Simulation summary

When orthorhombic potassium hydrosulfide (Cmcm) is calculated with SevenNet-l3i5 (machine-learned potential), the volume is 23.7 Å³/atom. We ran DFT (PBEsol) on a (010)-oriented monoclinic Cr<sub>2</sub>Ag<sub>2</sub>SbS<sub>6</sub> surface (C2/m) (thickness t = 16.1 Å) and found that its electron affinity is 4.70 eV. When monoclinic VRh (P2/m) is calculated with r2SCAN meta-GGA, the volume is 13.4 Å³/atom. Experiment gives VRh (P4/mmm) a volume of 13.58 Å³/atom (diffraction). When rhombohedral InAl<sub>4</sub>P<sub>3</sub>Sb<sub>2</sub> (R3m) is calculated with r2SCAN meta-GGA, the volume is 24.9 Å³/atom. We ran r2SCAN meta-GGA on neutral V<sub>Ca</sub> (16-fold site) in rhombohedral Ca<sub>3</sub>Ag<sub>2</sub>Al<sub>7</sub> (R-3m) (48 atoms per supercell, pure elements as reference) and found that its formation energy is 2.46 eV. We ran r2SCAN meta-GGA on monoclinic V<sub>2</sub>GeO<sub>6</sub> (C2/m) and found that its lattice constant a is 13.85 Å, its lattice constant b is 2.855 Å, its lattice constant c is 4.641 Å, its density is 4.903 g/cm³, its mean distance to the nearest neighbour is 1.890 Å and its β of the conventional cell is 93.19 °. We ran DFT-LDA on neutral Hf<sub>V</sub> in trigonal HfVS<sub>4</sub> (P-3m1) (36 atoms per supercell, pure elements as reference) (remark: doubtful: it includes the strain energy of another functional's geometry) and found that its formation energy is -2.75 eV. We ran HSE06 hybrid DFT on the (10-10) surface of FeCo8Ni3 (P-31m) (11.1 Å film) and found that its computed band gap is 0.00 eV.